Calculated properties

* rhombohedral KNaNb2O6 (R3m): DFT-PBE (remark: doubtful) hole effective mass mh* harmonically averaged over directions 1.665 m_e
* tetragonal Hf4WN5 (I4/mmm): PET-MAD-S 1.6 (machine-learned potential) lowest optical-branch frequency at the BZ center (negative for an imaginary mode) -125.9 cm⁻¹
* orthorhombic AgBiO2 (Pmc2_1), +1% biaxial strain in the (001) plane: DFT-PBE a 4.663 Å, lattice constant b 6.024 Å, unit-cell edge length c 4.806 Å, D_calc 8.581 g/cm^3, mean nearest-neighbor separation 2.271 Å, smallest first-neighbour distance of silver 2.404 Å
* CsCl-type LiAu (Pm-3m): SevenNet-l3i5 (machine-learned potential) V/N 15.4 Å^3/atom
* monoclinic PtIr2CoSi4 (Pm): SevenNet-0 (machine-learned potential) V/N 13.9 Å^3/atom
* CoNiBr4, nanosheet: optB86b-vdW E_vac − EF 5.90 eV
* CdHg2Zn3O6 (Cm): DFT-PBEsol V/N 14.1 Å^3/atom
* tetragonal Cu3F2Br4 (I4/mmm): DFT (r2SCAN) (remark: doubtful: it includes the strain energy of another functional's geometry) E_f -0.85 eV per atom
* hexagonal GeZnSSe (P-6m2), at 3 GPa: rev-vdW-DF2 relative volume change -9.685 %
* wurtzite CdSe (P6_3mc): revTPSS V/N 29.1 Å^3/atom [expt.: volume 28.05 Å³/atom (diffraction)]
* orthorhombic ordered W0.5Mo0.5 (Cmmm): DFT-PBEsol V/N 15.5 Å^3/atom
* NaVS2 (C2/m), +1.5% biaxial strain in the (001) plane: DFT-PBEsol net magnetization 0.00 Bohr magnetons per atom
* Nb3VSe4Te4 (P3m1), +2% biaxial strain in the (10-10) plane: PBE+D3(BJ) V/N 22.9 Å^3/atom
* orthorhombic ZnSiN2 (Pna2_1): DFT-PBE calculated energy gap 3.20 eV
* Sn2Si3CGe4 (Imm2), +1% biaxial strain in the (001) plane: DFT-PBEsol V/N 21.4 Å^3/atom
* Mo4S5Se3 (Cm), -3.6% biaxial strain in the (100) plane, other dimensions held: PET-MAD-S 1.6+D3(BJ) (machine-learned potential) elastic strain energy 41.22 meV/atom, half-trace of the in-plane stress tensor (compression negative) -10.24 GPa
* rock-salt GdS, -1.5% biaxial strain in the (11-20) plane: DFT-PBEsol D_calc 7.615 g/cm^3, mean nearest-neighbor separation 2.719 Å, smallest first-neighbour distance of gadolinium 2.719 Å, largest Gd–ligand distance in the first coordination shell 2.756 Å, relative change in the (11-20) interplanar spacing 1.123 % [expt.: unstrained GdS (cubic, Fm-3m): density 7.26 g/cm³]
* anti-Ruddlesden–Popper Ba4As2O: DFT (LDA) E_f -1.76 eV per atom
* CsCl-type RhAl: MACE-MPA-0 (machine-learned potential) incompressibility 204 GPa
* lonsdaleite Ge, -2.4% biaxial strain in the (10-10) plane: DFT-PBEsol V/N 22.2 Å^3/atom [expt.: unstrained Ge (Fd-3m): volume 22.63 Å³/atom (diffraction)]
* monoclinic InGa2Al3N6 (Cm), +1.2% biaxial strain in the (010) plane: PBE+D3 calculated minimum direct band gap 1.818 eV
* cubic CsPbI3 (Pm-3m): r²SCAN+D3(BJ) incompressibility 18 GPa [expt.: CsPbI3 (orthorhombic Pnma): bulk modulus 27.7 GPa (298 K, synchrotron XRD)]
* tetragonal CsKBrI (P4mm), +2% biaxial strain in the (100) plane, other dimensions held: PET-OMAD-S (machine-learned potential) elastic strain energy 2.024 meV/atom, half-trace of the in-plane stress tensor (compression negative) 0.344 GPa
* tetragonal TaSbSe5 (I4mm): MACE-MPA-0 (machine-learned potential) lowest optical-branch frequency at the BZ center (negative for an imaginary mode) -40.70 cm⁻¹